Simulation summary

P2Te5 (Fdd2, No. 43) by PET-OMat-S (machine-learned potential) → average volume per atom 46.3 Å³/atom
Mg3HgTe4 (P-43m), -1.5% uniaxial strain along [001] by DFT-r2SCAN → average volume per atom 34.1 Å³/atom
ZrGeO4 (I-4m2, No. 119) by SevenNet-l3i5 (machine-learned potential) → average volume per atom 13.0 Å³/atom [measured: ZrGeO4 (I41/a): volume 10.41 Å³/atom (diffraction)]
cubic CdO2 (Pa-3, No. 205) by r2SCAN+D4 → average volume per atom 12.4 Å³/atom
tetragonal GeP (I4mm) by DFT-HSE06 → average volume per atom 17.7 Å³/atom [measured: GeP (C2/m): volume 20.75 Å³/atom (90 K, diffraction)]
K4BeP2 (R-3m, No. 166) by DFT-r2SCAN → average volume per atom 32.2 Å³/atom [measured: volume 32.36 Å³/atom (diffraction)]
LaYRhPd (Amm2, No. 38) by DFT-PBEsol → average volume per atom 22.2 Å³/atom
Sc2PdZn (Immm, No. 71) by SevenNet-0 (machine-learned potential) → average volume per atom 18.6 Å³/atom
Mg4Pt2InAl (P-6m2, No. 187) by DFT-r2SCAN → average volume per atom 18.7 Å³/atom
WMoSe3Te (P3m1, No. 156) by rVV10 → average volume per atom 22.6 Å³/atom
full-Heusler TiRu2Ge by DFT-r2SCAN → average volume per atom 13.8 Å³/atom
InGa3P3Sb (R3m, No. 160) by DFT-HSE06 → average volume per atom 23.7 Å³/atom
AgMn2InTe4 (I-42m, No. 121) by DFT-r2SCAN → average volume per atom 32.6 Å³/atom
BeSe (P4/nmm), -0.5% uniaxial strain along [100] by rVV10 → average volume per atom 18.9 Å³/atom
SrPbF6 (P312) by MS0 → average volume per atom 18.4 Å³/atom [measured: SrPbF6 (P42/mmc): volume 15.20 Å³/atom (diffraction)]
LiCdSb (F-43m, No. 216) by DFT-r2SCAN → average volume per atom 24.9 Å³/atom